(NH4)2B12H12 (Fm-3): theory against experiment

Volume
- calculated, r²SCAN+rVV10: 9.12 Å³/atom
- expt.: 9.46 Å³/atom (diffraction)